DFT results

* Y2S2Te (space group P-3m1, trigonal): r²SCAN (remark: without LO-TO splitting) highest phonon wavenumber at q = 0 (without LO–TO splitting) 287 1/cm
* Sr4Au4As3P (space group Imm2, orthorhombic), -1.5% biaxial strain parallel to (001), zero out-of-plane strain: HSE (remark: without LO-TO splitting) highest phonon wavenumber at q = 0 (without LO–TO splitting) 310 1/cm
* MoIr3 (space group P63/mmc, hexagonal), ε_biax = +0.75% in the (0001) plane: PET-OMat-S (machine-learned potential) (remark: without LO-TO splitting) highest phonon wavenumber at q = 0 (without LO–TO splitting) 214 1/cm
* fluorite zirconium dioxide: WC (remark: without LO-TO splitting) highest phonon wavenumber at q = 0 (without LO–TO splitting) 570 1/cm [observed: ZrO2 (monoclinic, P21/c): highest zone-centre phonon 757 cm⁻¹ (highest Raman-active mode, Raman spectroscopy)]
* TiMo3 (space group Immm): GGA-PBEsol (remark: without LO-TO splitting) highest phonon wavenumber at q = 0 (without LO–TO splitting) 304 1/cm
* Sn2SiS2Se4 (space group P3m1, trigonal), pressure: 2 GPa: r2SCAN+D3(BJ) (remark: without LO-TO splitting) highest phonon wavenumber at q = 0 (without LO–TO splitting) 460 1/cm
* Ti5W3 (space group P4/mmm, tetragonal): GGA-PBEsol (remark: without LO-TO splitting) highest phonon wavenumber at q = 0 (without LO–TO splitting) 278 1/cm
* Sc2S (space group P4/nmm, tetragonal), ε_biax = +1.5% in the (100) plane: GGA-PBEsol (remark: without LO-TO splitting) highest phonon wavenumber at q = 0 (without LO–TO splitting) 368 1/cm
* Cu4Hg2SiGeS8 (space group Pm, monoclinic), +1% axial strain along [100] at fixed cross-section: r²SCAN (remark: without LO-TO splitting) highest phonon wavenumber at q = 0 (without LO–TO splitting) 496 1/cm
* β1-Cu3Al (space group Fm-3m, cubic), -0.75% [111] uniaxial strain: EAM (force field) (remark: without LO-TO splitting) highest phonon wavenumber at q = 0 (without LO–TO splitting) 412 1/cm
* Cu2AgAu (space group P2/m): EAM (force field) (remark: without LO-TO splitting) highest phonon wavenumber at q = 0 (without LO–TO splitting) 214 1/cm
* Hg4SeTe3 (space group R-3m): SevenNet-0 (machine-learned potential) (remark: without LO-TO splitting) highest phonon wavenumber at q = 0 (without LO–TO splitting) 105 1/cm
* As2GaN3 (space group P3m1, trigonal): PET-OMAD-S (machine-learned potential) (remark: without LO-TO splitting) highest phonon wavenumber at q = 0 (without LO–TO splitting) 811 1/cm
* Ca2MnO3 (space group P-3m1, trigonal): HSE (remark: without LO-TO splitting) highest phonon wavenumber at q = 0 (without LO–TO splitting) 528 1/cm
* Y2AgAl7 (space group P-4m2, tetragonal): GGA-PBEsol (remark: without LO-TO splitting) highest phonon wavenumber at q = 0 (without LO–TO splitting) 431 1/cm
* cubic perovskite BaMoO3, +1% [001] uniaxial strain: HSE (remark: without LO-TO splitting) highest phonon wavenumber at q = 0 (without LO–TO splitting) 550 1/cm
* CuPb2As3 (space group Cc, monoclinic), ε_biax = -1.5% in the (010) plane: r²SCAN (remark: without LO-TO splitting) highest phonon wavenumber at q = 0 (without LO–TO splitting) 241 1/cm
* Mg6SeTe5 (space group R3, rhombohedral), ε_biax = +1% in the (10-10) plane: GGA-PBEsol (remark: without LO-TO splitting) highest phonon wavenumber at q = 0 (without LO–TO splitting) 273 1/cm
* Ag2InGaSe4 (space group I-42m, tetragonal): r²SCAN (remark: without LO-TO splitting) highest phonon wavenumber at q = 0 (without LO–TO splitting) 249 1/cm
* Ga2NAs (space group P-4m2): PET-OMat-S (machine-learned potential) (remark: without LO-TO splitting) highest phonon wavenumber at q = 0 (without LO–TO splitting) 482 1/cm
* TaCrN (space group P4/nmm, tetragonal), keeping the ZrCrN lattice: GGA-PBEsol (remark: without LO-TO splitting) highest phonon wavenumber at q = 0 (without LO–TO splitting) 564 1/cm
* Lu2AsBi (space group R-3m, rhombohedral): HISS+SOC (remark: without LO-TO splitting) highest phonon wavenumber at q = 0 (without LO–TO splitting) 171 1/cm
* wolframite-type magnesium tungstate (space group P2/c, monoclinic): GGA-PBEsol (remark: without LO-TO splitting) highest phonon wavenumber at q = 0 (without LO–TO splitting) 902 1/cm [observed: highest zone-centre phonon 917 cm⁻¹ (Raman spectroscopy)]
* hafnium germanate (space group I-4m2, tetragonal): r²SCAN (remark: without LO-TO splitting) highest phonon wavenumber at q = 0 (without LO–TO splitting) 750 1/cm
* boron monoselenide (space group R-3m, rhombohedral): PBEsol+D3 (remark: without LO-TO splitting) highest phonon wavenumber at q = 0 (without LO–TO splitting) 1036 1/cm
* Cs3K2AuSb2 (space group R-3m, rhombohedral): GGA-PBEsol (remark: without LO-TO splitting) highest phonon wavenumber at q = 0 (without LO–TO splitting) 164 1/cm
* RbCdAsBr3Cl3 (space group P1, triclinic): GGA-PBEsol (remark: without LO-TO splitting) highest phonon wavenumber at q = 0 (without LO–TO splitting) 238 1/cm
* TeS2 (space group R-3m), -3% biaxial strain in the (0001) plane: vdW-DF3-opt2 (remark: without LO-TO splitting) highest phonon wavenumber at q = 0 (without LO–TO splitting) 319 1/cm
* InAl2NP2 (space group Cm, monoclinic): r²SCAN (remark: without LO-TO splitting) highest phonon wavenumber at q = 0 (without LO–TO splitting) 645 1/cm
* TaNbMo3 (space group R3m): HSE (remark: without LO-TO splitting) highest phonon wavenumber at q = 0 (without LO–TO splitting) 253 1/cm
* Y6C2NO3 (space group C2/m, monoclinic), pressure: 4 GPa: GGA-PBEsol (remark: without LO-TO splitting) highest phonon wavenumber at q = 0 (without LO–TO splitting) 570 1/cm
* V2PdSi2 (space group Immm): PET-OMAD-S (machine-learned potential) (remark: without LO-TO splitting) highest phonon wavenumber at q = 0 (without LO–TO splitting) 525 1/cm